According to PBE, Au₂Cl₃Cs₂I₃ (space group Fmm2) has a formation energy from the elements of -0.95 eV per atom.
At the LDA level, a two-dimensional crystal of Bi₄GeSnTe₈ (space group C2/m) (layer number N = 1) shows an EA of 4.53 eV.
According to HSE06+D3(BJ), Mg₄S₂SeTe (space group P3m1) has a theoretical largest gap near E_F of 2.159 eV and a theoretical energy separation between the highest filled and lowest empty states of 2.159 eV.
At the PBE level, a (11-20) slab of Al₅Ni₂ (space group R-3m) (7.1 Å thick film) shows a N(E) within ~0.2 eV of E_F of 0.539 states/eV per atom.
At the PET-OMat-S+D3(BJ) (machine-learned potential) level, Cd₂SSe₃Zn₂ (space group Fmm2) shows a formation energy from the elements of -0.63 eV per atom.
At the PET-OMat-S (machine-learned potential) level, HfTaNbC3 (space group I4mm) (remark: without LO-TO splitting) shows a highest optical phonon frequency at Γ of 624 cm-1.
According to PBE, a (010) slab of CN₄Ti₅ (space group Immm) (6.4 Å thick film) has an average distance from each atom to its closest neighbor of 2.067 Å, a distance between the top and bottom atomic planes of the slab of 4.395 Å and a separation of the closest pair of atoms of 1.990 Å.
At the r2SCAN level, Al₉NbTaTi (space group Cm) shows a N(E) within ~0.4 eV of E_F of 0.255 states/eV per atom and an alloy formation enthalpy from the C2/m parent compounds TiNb₂Al₉ and TiTa₂Al₉ of -0.392 meV atom⁻¹.
According to HSE06@PBE, the (11-20) surface of Cd2SSe (space group R3m) (8.4 Å film) has an EA of 4.05 eV.
At the HSE06 level, the (10-10) surface of wurtzite AlP (space group P63mc) (16.8 Å film) shows an EA of 3.59 eV.
According to LDA, the (110) surface of Ag (space group Fm-3m) (10.0 Å film) has an electronic DOS g(E_F) of 0.243 states/eV per atom.
At the PBE+D3(BJ) level, a two-dimensional crystal of CdI2-type hafnium(IV) sulfide (4 layers thick) shows a harmonic mean of the directional hole effective masses of 2.437 m₀.
According to optB88-vdW, the (010) surface of La2YScO6 (space group Cm) (3.7 Å film) has an EA of 1.07 eV.
At the PBE level, a (100) slab of beta-AlGaO₃ (5.8 Å thick film) shows a theoretical minimum direct band gap of 3.115 eV. Experimentally, AlGaO3 (alloy, R-3c) has a band gap of 6.45 eV (film, XPS energy-loss onset).
At the PBEsol+D3(BJ) level, a neutral Zn vacancy in Mg2CdZnO4 (space group P4mm) (32-atom cell, from the pure elements) (remark: doubtful: it includes the strain energy of another functional's geometry) shows a defect formation enthalpy ΔH_f of 4.39 eV.
At the PET-MAD-S 1.6 (machine-learned potential) level, rock-salt cadmium monoxide shows a compression modulus of 148 GPa. In experiments on it, the bulk modulus is 147 GPa (powder, high-pressure X-ray diffraction).
At the SevenNet-0 (machine-learned potential) level, a substitutional arsenic impurity at the lead site (As_Pb) in Ge₃Pb (space group P-4m2) (1 of 8 replaced) shows a substitution energy E_sub of -0.42 eV.
According to LDA, a substitutional tin impurity at the aluminum site (Sn_Al) (site 3 of 3) in Al₃B₂GaN₆ (space group Cm) (1 of 9 replaced) has a theoretical largest gap near E_F of 2.376 eV and a theoretical energy separation between the highest filled and lowest empty states of 0.000 eV.
According to r2SCAN+D3(BJ), Bi substituting for S in SnPtSSe3 (space group P3m1) (1 in 4) has a lattice parameter a of 3.782 Å, a c-axis length of 11.20 Å, a doped-site bond distance d_avg, averaged over the 3 nearest neighbours of 2.944 Å and a relative change in volume per atom of 0.180 %.
At the BLYP level, ZnS (zinc monosulfide) (space group Imm2) shows a cell volume per atom of 21.6 Å³ per atom. Measurements on ZnS (8-layer polytype, P63mc) find a volume of 19.71 Å³/atom (diffraction).
At the revPBE level, a (100) slab of CCl₂N₂Sr₂ (space group C2/m) (9.5 Å thick film) shows an ionization energy of 4.45 eV.
According to PBE, the neutral oxygen vacancy (V_O) (next to 1 Cd and 3 Mn) in Cd₂Mn₃O₈ (space group P6₃mc) (26-atom supercell) has an average nearest-neighbor outward relaxation at the defect site of -0.082 Å and a maximum host-atom displacement of 0.326 Å.
According to PBEsol, a (0001) slab of Co₂Mn (space group P-3m1) (5.9 Å thick film) (remark: doubtful) has an electron work function of 4.98 eV.
According to PBE, the neutral aluminum vacancy (V_Al) (site 1 of 3) in Al₃Ga₂InN₆ (space group Cm) (36-atom supercell) has a total magnetic moment per cell of 3.001 μB and a highest spin magnetic moment among all atomic sites of 0.439 μB.
At the PBEsol level, a substitutional gallium impurity at the indium site (Ga_In) (next to 10 Au and 2 Ni) in AgAu₇In₃Ni₅ (space group Amm2) (1 of 6 replaced) shows a substitution energy E_sub of -0.01 eV.
According to PBE, a substitutional arsenic impurity at the germanium site (As_Ge) (next to 4 Si) in GeSi (space group Pmm2) (1 of 16 replaced) has a lattice parameter a of 3.958 Å, a b lattice parameter of 7.951 Å, a c-axis length of 5.619 Å, a doped-site bond distance d_avg, averaged over the 4 nearest neighbours of 2.474 Å and a relative change in volume per atom of 0.068 %.
According to PBEsol, HgMgSe₂ (space group P-4m2) has an average electron effective mass of 0.07 m₀.
At the LDA level, a two-dimensional crystal of F₆SnZr (space group P2/c) (2 layers thick) shows a theoretical band gap of 4.02 eV.
At the HSE06@PBE level, a two-dimensional crystal of Sb₂OS₂ (antimony oxysulfide) (space group C2/m) (layer number N = 1) shows a theoretical minimum direct band gap of 2.789 eV.
According to PBEsol, a (010) slab of Sb₂SeTe₂ (space group C2/m) (4.2 Å thick film) has a theoretical minimum direct band gap of 1.213 eV. Measurements on bulk Sb2SeTe2 (R-3m) find a band gap of 0.34 eV (296 K, optical transmission).
At the SevenNet-l3i5 (machine-learned potential) level, CdSnHg2S4 (space group P4/mmm) shows a cell volume per atom of 22.2 Å³ per atom.
At the LDA level, CoNiPd₂ (space group Pmmm) shows a cell volume per atom of 12.2 Å³ per atom.